Computed values

cubic Laves phase lanthanum dialuminide [Fd-3m] by r2SCAN, at 300 K with vibrations => r2SCAN volume at 300 K including vibrational effects 22.69 Å³ per atom
CuGeAsTe [R3m] by r2SCAN+rVV10, at 300 K with vibrations => r2SCAN volume at 300 K including vibrational effects 24.41 Å³ per atom
LiNi4Zn8 [I4/mmm] by r2SCAN, at 300 K with vibrations => r2SCAN volume at 300 K including vibrational effects 13.60 Å³ per atom
CoMoSi [Pnma] by r2SCAN, at 300 K with vibrations => r2SCAN volume at 300 K including vibrational effects 12.54 Å³ per atom
L11 CuNi by r2SCAN, at 300 K with vibrations => r2SCAN volume at 300 K including vibrational effects 11.02 Å³ per atom
Al3NdCaO7 [Cmm2] by r2SCAN, at 300 K with vibrations => r2SCAN volume at 300 K including vibrational effects 12.96 Å³ per atom
CaRh6Si3As [P-6m2] by r2SCAN, at 300 K with vibrations => r2SCAN volume at 300 K including vibrational effects 14.84 Å³ per atom
IrErGe2 [Immm] by r2SCAN, at 300 K with vibrations => r2SCAN volume at 300 K including vibrational effects 18.77 Å³ per atom; vs observed: volume = 18.43 Å³/atom (diffraction)
V2SrO5 [Pmmn] by r2SCAN, at 300 K with vibrations => r2SCAN volume at 300 K including vibrational effects 13.46 Å³ per atom
Ta5Ga2C3 [R-3m] by r2SCAN, at 300 K with vibrations => r2SCAN volume at 300 K including vibrational effects 13.64 Å³ per atom
Hf2ScN3 [Immm] by r2SCAN, at 300 K with vibrations => r2SCAN volume at 300 K including vibrational effects 11.58 Å³ per atom
MnPd4 [Cmmm] by r2SCAN, at 300 K with vibrations => r2SCAN volume at 300 K including vibrational effects 15.05 Å³ per atom
wolframite indium niobate by r2SCAN, at 300 K with vibrations => r2SCAN volume at 300 K including vibrational effects 12.19 Å³ per atom; vs observed: volume = 11.96 Å³/atom (diffraction)
Sn3CuNb5 [P6_3/mcm] by r2SCAN, at 300 K with vibrations => r2SCAN volume at 300 K including vibrational effects 18.49 Å³ per atom
BaLaCuO5B [P4bm] by r2SCAN, at 300 K with vibrations => r2SCAN volume at 300 K including vibrational effects 13.16 Å³ per atom; vs observed: volume = 12.96 Å³/atom (diffraction)
AlSiS [R-3m] by r2SCAN+rVV10, at 300 K with vibrations => r2SCAN volume at 300 K including vibrational effects 21.60 Å³ per atom
GaTi4C2 [Cmcm] by r2SCAN, at 300 K with vibrations => r2SCAN volume at 300 K including vibrational effects 13.11 Å³ per atom
BeZn2MgO4 [I-42m] by r2SCAN, at 300 K with vibrations => r2SCAN volume at 300 K including vibrational effects 10.45 Å³ per atom
HfZr4C4 [I4/m] by r2SCAN, at 300 K with vibrations => r2SCAN volume at 300 K including vibrational effects 14.57 Å³ per atom
Ir6DyB4 [P6/mmm] by r2SCAN, at 300 K with vibrations => r2SCAN volume at 300 K including vibrational effects 14.13 Å³ per atom
cristobalite-type boron arsenate by r2SCAN, at 300 K with vibrations => r2SCAN volume at 300 K including vibrational effects 11.57 Å³ per atom; vs observed: volume = 11.26 Å³/atom (diffraction)
hexagonal K3Bi [P63/mmc] by r2SCAN+rVV10, at 300 K with vibrations => r2SCAN volume at 300 K including vibrational effects 45.22 Å³ per atom; vs observed: volume = 45.17 Å³/atom (diffraction)
Cu3RuLu2Si4 [P-4m2] by r2SCAN, at 300 K with vibrations => r2SCAN volume at 300 K including vibrational effects 15.40 Å³ per atom
W2Ti3O12 [Pbcn] by r2SCAN, at 300 K with vibrations => r2SCAN volume at 300 K including vibrational effects 16.38 Å³ per atom